Simulation summary

When HfGe (No. 141) is calculated with r2SCAN meta-GGA, the calculated band gap is 0.0 eV. Experimentally, HfGe (Pnma) has a band gap of 0 eV (metallic, no gap).